compound & space group & case & measured & theory & remark & calculated band gap [eV] \\
\hline
Ag$_2$CsRbTe$_2$ & P$\bar{3}$m1 & using the CsKAg$_2$Te$_2$ cell parameters & - & PBEsol & - & 0.6 \\
Ca$_2$MgTe$_3$ & P$\bar{3}$m1 & - & - & HSE06 & - & 2.5 \\
tetragonal HfO$_2$ & - & under an applied pressure of 2.5 GPa & HfO2 (monoclinic, P21/c) at ambient pressure: band gap = 5.7 eV & N12-SX & - & 6.6 \\
Ca$_3$Cl$_3$Sb & Pm$\bar{3}$m & - & - & evGW0@PBEsol & - & 4.0 \\
HgSTe$_3$Zn$_3$ & Amm2 & - & - & HSE06 & - & 1.0 \\
V$_3$W$_5$ & Im$\bar{3}$m & -1.5% equibiaxial strain in (110) & - & HSE06 & - & 0.0 \\
AsKLi$_2$ & Pmmn & - & - & HSE06 & - & 1.4 \\
Cu2SnS3 & Imm2 & - & - & r2SCAN & - & 0.0 \\
Ba2Cu3O5 & Cmmm & - & - & HISS & - & 0.0 \\
ordered Sc$_{0.75}$In$_{0.25}$N & I4/mmm & under an applied pressure of 6 GPa & - & HSE06 & - & 1.6 \\
zinc-blende CdSe & F-43m & -1.6% uniaxial strain along [111] & unstrained CdSe (sphalerite, F-43m): band gap = 1.7 eV (300 K, direct) & HSE06 & - & 1.5 \\
Al$_3$As$_4$In$_2$Sb & Cm & - & - & HSE06 & - & 1.4 \\
CGa$_4$N$_2$O & I$\bar{4}$2m & using the Al$_4$CN$_2$O cell parameters & - & HSE06 & - & 3.3 \\
CaSiSr & P4$_2$/mmc & - & - & vdW-DF3-opt1 & doubtful: the gap is so narrow that the bands may be crossed or inverted & 0.1 \\
As$_3$GaIn$_2$ & P3m1 & - & - & PBE0 & - & 1.0 \\
AgV & Pmma & - & - & PBEsol+DMFT & - & 0.0 \\
BiSI & P21/m & on the lattice of BiSBr & unstrained BiSI (Pnma): band gap = 1.5 eV (powder, room-temperature diffuse reflectance) & LDA & - & 1.3 \\
Cs$_2$I$_2$KNaO & Immm & -1.2% equibiaxial strain in (001) & - & HSE06 & - & 2.8 \\
AlAsIn$_3$P$_3$ & R3m & using the In$_3$AlP$_3$Sb cell parameters & - & HISS & - & 1.7 \\
2H delafossite CuGaO$_2$ & - & - & CuGaO2 (phase not stated): optical gap = 3.6 eV (direct absorption edge, at F and L points) & HISS & - & 3.4 \\
ordered BeS$_{0.5}$Se$_{0.5}$ & P$\bar{4}$m2 & +1% equibiaxial strain in (100) & - & SCAN & - & 2.9 \\
NbRu$_3$TaTi & P4mm & - & - & PBEsol & - & 0.0 \\
ordered Cd$_{0.6}$Hg$_{0.4}$S & R3m & ε = -3% along [0001], all other strain components zero & - & HSE06 & - & 1.2 \\
Ti7In & Fm-3m & - & - & r2SCAN & - & 0.0 \\
GeS$_3$SnTe & P3m1 & -1% equibiaxial strain in (0001) & - & r²SCAN+rVV10 & - & 0.0 \\
AgCsMgTe$_2$ & I$\bar{4}$m2 & - & - & TASK & - & 3.3 \\
CsMg2Zn2As3 & Pmmm & - & - & HSEsol & - & 1.4 \\
wurtzite BeO & P6$_3$mc & - & band gap = 10.6 eV & PBE0-1/3 & - & 11.2 \\
CGe$_3$Sn$_2$ & P3m1 & +2.4% equibiaxial strain in (10$\bar{1}$0) & - & HSE06 & - & 0.0 \\
AsBiTl$_2$ & I$\bar{4}$2d & - & - & HSE12s & - & 0.0 \\
ScGa2AlN4 & Pmm2 & +3% uniaxial strain along [100] & - & PBEsol & - & 2.4 \\
CuSiAsS & R3m & - & - & LDA & doubtful: the gap is so narrow that the bands may be crossed or inverted & 0.1 \\